Compound & Space group & Case & experimental value & Theory & Result \\
\hline
In$_5$GaN$_6$ & P$\bar{4}$m2, No. 115 & - & - & PBEsol & lattice parameter a 3.462 Å; lattice constant c 14.78 Å; theoretical density 6.823 g/cm3; average nearest-neighbor distance ⟨d$_{NN}$⟩ 2.113 Å; mean nearest-neighbour (NN) distance of gallium for a coordination number of 4 1.998 Å \\
Cd$_2$SSe & R3m, No. 160 & point defect Sb$_{\mathrm{Se}}$, 25% Sb & - & PBEsol & lattice parameter a 4.190 Å; lattice constant c 21.18 Å; avg. dopant–NN distance (4 neighbors) 2.703 Å; relative variation of the volume per atom 2.205 % \\
ZrTiSnSe$_6$ & - & point defect I$_{\mathrm{Se}}$ (next to 2 Sn and 1 Ti) in a sheet, 16.7% I & - & PBEsol & lattice parameter a 3.731 Å; cell length b 19.83 Å; vertical height h between the lowest and highest atoms 3.541 Å; avg. dopant–NN distance (3 neighbors) 3.019 Å; relative variation of the area per atom 3.573 % \\
chalcopyrite AgGaSe$_2$ & - & - & a = 5.985, c = 10.9 Å (chalcopyrite, 298 K) & PBE & lattice parameter a 6.046 Å; lattice constant c 11.27 Å \\
Cu$_2$ZnSnS$_4$ & I$\bar{4}$2m, No. 121 & - & a = 5.427, c = 10.848 Å (kesterite, powder, X-ray diffraction) & PBEsol & lattice parameter a 5.383 Å; lattice constant c 10.77 Å \\
α-cristobalite SiO$_2$ & P4$_1$2$_1$2, No. 92 & point defect Ga$_{\mathrm{Si}}$, 12.5% Ga & - & PBE & lattice parameter a 5.183 Å; lattice constant c 7.161 Å; avg. dopant–NN distance (4 neighbors) 1.833 Å; relative variation of the volume per atom 4.350 % \\
Na4PBr & R-3m & Te substituting for Br, 1 in 4 & - & PBEsol & lattice parameter a 4.853 Å; avg. dopant–NN distance (8 neighbors) 3.131 Å; relative variation of the volume per atom -0.469 % \\
MgZnO$_2$ & R$\bar{3}$m, No. 166 & point defect Al$_{\mathrm{Zn}}$, 1 in 7 & - & PBE & lattice parameter a 3.052 Å; lattice constant c 14.84 Å; avg. dopant–NN distance (6 neighbors) 2.006 Å; relative variation of the volume per atom 0.889 % \\
MgZnGe2O6 & R3 & - & - & PBEsol & lattice parameter a 4.969 Å; lattice constant c 13.83 Å \\
Mg$_2$Zn$_5$O$_7$ & R3m, No. 160 & - & - & PBEsol & lattice parameter a 3.225 Å; lattice constant c 55.01 Å \\
Zn2SSe & Cm & - & - & PBEsol & lattice parameter a 12.88 Å; cell length b 3.885 Å; lattice constant c 6.730 Å; theoretical density 4.844 g/cm3; average nearest-neighbor distance ⟨d$_{NN}$⟩ 2.349 Å; angle β between the conventional lattice vectors a and c 100.1 ° \\
TiReSi & P$\bar{6}$2m, No. 189 & - & a = 6.787, c = 3.223 Å & PBE & lattice parameter a 6.811 Å; lattice constant c 3.243 Å; theoretical density 10.02 g/cm3; average nearest-neighbor distance ⟨d$_{NN}$⟩ 2.516 Å; minimum nearest-neighbour distance 2.414 Å \\